Simulation summary

[PBEsol] PdNiAgIn2 (space group P3m1, No. 156), at 4 GPa: 300 K lattice-scattering resistivity in the basal plane = 8.043 μΩ·cm, c-axis electron-phonon resistivity at room temperature = 14.61 μΩ·cm, electron-phonon mass enhancement parameter λ = 0.350, 300 K electron mean free path = 10.62 nm
[PET-MAD-S 1.6+D3(BJ) (machine-learned potential)] In7AlSb8 (space group F-43m): volume = 33.7 Å3/atom
[optPBE-vdW] Fe3Pt2Pd (space group P4/mmm, No. 123): volume = 14.1 Å3/atom
[SevenNet-l3i5 (machine-learned potential)] NiLuZn (space group P-62m, No. 189): elastic stiffness c44 = 33.78 GPa, polycrystalline Poisson's ratio ν (Hill average) = 0.414, polycrystalline longitudinal elastic wave velocity vl = 3.421 km s⁻¹, vt (polycrystal) = 1.311 km s⁻¹, Debye temperature derived from elastic moduli = 171.3 K
[PBEsol] Sr2PdPtGe6 (space group Amm2, No. 38): volume = 20.2 Å3/atom
[HSE06] ordered GaP0.5Sb0.5 (space group R3m, No. 160): volume = 24.5 Å3/atom
[HSE06] Mg3Mn3Se4Te2 (space group P3m1, No. 156), +3% biaxial strain in the (0001) plane, other dimensions held (remark: not the ground state): largest on-site spin moment = 4.649 μB, total energy per atom referenced to zero strain = 15.86 meV/atom, half-trace of the in-plane stress tensor (compression negative) = 2.794 GPa
[LDA] half-Heusler LaPtBi: volume = 26.3 Å3/atom
[HSE06] HgWN2 (space group P63/mmc, No. 194): calculated band gap Eg = 0.00 eV
[GFN1-xTB (tight binding)] SnGe5 (space group P3m1, No. 156), at 3 GPa (remark: without LO-TO splitting): highest Γ-point phonon frequency = 267 cm⁻¹
[PBEsol] V2Ta (space group P-3m1): DOS within ~0.2 eV of EF = 1.582 states/eV per atom, average vF = 2.957 10⁵ m/s, ħω_p (directional average) = 6.515 eV, free-carrier plasma energy in the ab plane = 6.293 eV, ωp ∥ c = 6.938 eV, bulk resistivity × MFP, directional mean = 4.753 10⁻¹⁶ Ω m²
[PBEsol] Ba3MgO4 (space group R-3c, No. 167): volume = 18.3 Å3/atom
[r2SCAN] AgSb3O6 (space group P2/m, No. 10), on the lattice of AgBi3O6: DOS within ~0.2 eV of EF = 0.334 states/eV per atom
[r2SCAN] In2Al3PAs4 (space group I-4m2, No. 119): average electron effective mass = 0.12 m₀
[r²SCAN+SOC] CsMgCuSe2 (space group Cmme, No. 67): ΔEf = -1.12 eV atom⁻¹
[HSE06] kesterite Cu2ZnGeS4 (space group I-4, No. 82), +2% biaxial strain in the (100) plane (remark: without LO-TO splitting): highest Γ-point phonon frequency = 375 cm⁻¹
[r2SCAN] Mg5SSeTe3 (space group R3m, No. 160) (remark: without LO-TO splitting): highest Γ-point phonon frequency = 371 cm⁻¹
[rVV10] Tl3TeBr (space group C2/m, No. 12) (remark: without LO-TO splitting): highest Γ-point phonon frequency = 104 cm⁻¹
[r2SCAN] Ba2ZrNbO6 (space group Fm-3m): polycrystalline Poisson's ratio ν (Hill average) = 0.270, polycrystalline longitudinal elastic wave velocity vl = 6.829 km s⁻¹, vt (polycrystal) = 3.832 km s⁻¹, Debye temperature derived from elastic moduli = 523.0 K
[PBEsol] ZrTi2TaGe2 (space group P4mm): lowest optical phonon frequency at Γ (imaginary shown as negative) = 103.0 cm⁻¹, 300 K lattice-scattering resistivity in the basal plane = 25.64 μΩ·cm, c-axis electron-phonon resistivity at room temperature = 65.06 μΩ·cm, electron-phonon mass enhancement parameter λ = 0.363, 300 K electron mean free path = 4.466 nm
[r²SCAN+D3(BJ)] orthorhombic SiS2, -0.5% uniaxial strain along [100]: volume = 24.1 Å3/atom [experiment: unstrained SiS2 (Ibam): volume = 24.96 Å³/atom (diffraction)]
[r2SCAN] antiperovskite La3InN (space group Pm-3m): lattice parameter a = 5.141 Å, ρ_calc = 6.667 g/cm3, ⟨dNN⟩ = 2.783 Å, average distance from La to its 2 nearest neighbors = 2.570 Å [experiment: a = 5.102 Å (single crystal, single-crystal diffraction), density = 6.821 g/cm³ (cubic, calculated from X-ray lattice parameter)]
[evGW@r²SCAN] MgH4O2Br2 (space group C2/m): calculated band gap Eg = 8.34 eV
[r2SCAN] zinc-blende GaSb (space group F-43m), +2.4% biaxial strain in the (111) plane, other dimensions held: total energy per atom referenced to zero strain = 12.71 meV/atom, half-trace of the in-plane stress tensor (compression negative) = 2.848 GPa
[SevenNet-l3i5 (machine-learned potential)] MgCdZnMoO6 (space group R3, No. 146): B0 = 123 GPa
[PBEsol] HfZrV2Sn2 (space group Cmcm): ΔEf = -0.28 eV atom⁻¹
[r2SCAN] WC-type HfS (space group P-6m2, No. 187), +1.2% biaxial strain in the (11-20) plane: volume = 17.4 Å3/atom
[PBEsol] Zr2Ti2C3 (space group R-3m, No. 166): electron-phonon resistivity at 300 K = 59.2 μΩ·cm
[TM] hexagonal FeGe: DOS within ~0.2 eV of EF = 0.666 states/eV per atom, spin polarisation of the electronic states near the Fermi level = -41.06 %, largest on-site spin moment = 1.467 μB [experiment: ordered moment = 1.67 μB (hexagonal, for Fe, 4.2 K)]
[PBEsol] Heusler Ni2MgSb: volume = 14.1 Å3/atom [experiment: volume = 13.84 Å³/atom (diffraction)]
[PBEsol] ordered SnSe0.2Te0.8 (space group C2/m, No. 12): ΔEf = -0.32 eV atom⁻¹
[SevenNet-l3i5 (machine-learned potential)] hexagonal LiO (space group P63/mmc), +3% shear strain between [0001] and [11-20]: total energy per atom referenced to zero strain = 0.727 meV/atom, shear stress component = 0.929 GPa